First-principles data

Calculations on La2YLuO6 (space group P3m1, no. 156) with HSE06@PBE (remark: doubtful) yield a theoretical band gap of 5.57 eV.
With GGA-PBEsol, we obtain for hcp Co (space group P63/mmc) (+2.4% biaxial strain in the (0001) plane) a lattice constant a of 2.513 Å, a lattice constant c of 3.909 Å, a density of 9.152 g/cm³, a mean distance to the nearest neighbour of 2.434 Å, a shortest distance from Co to its first shell of neighbours of 2.434 Å and a longest distance from Co to its first shell of neighbours of 2.513 Å. Measurements on unstrained Co (hexagonal, P63/mmc) find a = 2.506, c = 4.065 Å. Measurements on unstrained Co (α, hcp, P63/mmc) find a density of 8.9 g/cm³ (293 K).
Calculations on Mg3ZnF8 (space group Cmmm, no. 65) with GGA-PBEsol yield a lattice constant a of 6.568 Å, a lattice constant b of 6.586 Å, a lattice constant c of 6.152 Å, a density of 3.622 g/cm³ and a mean distance to the nearest neighbour of 1.991 Å.
Calculations on ScInN2 (space group P4/mmm) (-0.5% uniaxial strain along [100]) with GW (G0W0@PBEsol) yield a theoretical smallest direct gap of 1.419 eV.
With GGA-PBEsol, we obtain for MoRu (space group P-6m2, no. 187) (-2.4% equibiaxial strain in (0001)) (remark: without LO-TO splitting) a top optical phonon of 166 cm⁻¹.
With PET-OMAD-S (machine-learned potential), we obtain for delafossite ScCuO2 (space group R-3m, no. 166) (+1.2% strain applied along the [0001] axis) an energy relative to the unstrained cell of 1.686 meV/atom and a uniaxial stress, positive in tension of 3.554 GPa.
Calculations on InS (space group P63/mmc, no. 194) with LDA (VWN) yield a mean electron mass of 0.11 electron masses. Measurements on InS (orthorhombic, Pnnm) find an electron mass of 0.4 m_e.
With r²SCAN, we obtain for PdCd3 (space group Pm-3m) a mean Fermi velocity of 12.02 10⁵ m/s.
With LAK, we obtain for Bi2MnFeO6 (space group R3, no. 146) a density of states within about 0.2 eV of the Fermi level of 0.421 states/eV per atom, a spin polarisation near the Fermi level of -24.46 % and a largest spin moment on one atom of 3.776 μB.
With GGA-PBEsol, we obtain for Sr2ScNbO6 (space group Amm2, no. 38) a lattice constant a of 8.058 Å, a lattice constant b of 5.714 Å, a lattice constant c of 5.743 Å, a density of 5.138 g/cm³ and a mean distance to the nearest neighbour of 2.090 Å.
Calculations on Pb2ZrTiO6 (space group P4/mmm) with GGA-PBEsol yield a theoretical band gap of 1.65 eV.
Calculations on β-tin Si (+4.5% strain applied along the [110] axis) with GFN1-xTB (tight binding) (remark: without LO-TO splitting) yield a top optical phonon of 265 cm⁻¹. When unstrained Si (diamond cubic, Fd-3m) is measured, the highest zone-centre phonon is 520 cm⁻¹ (single crystal, micro-Raman).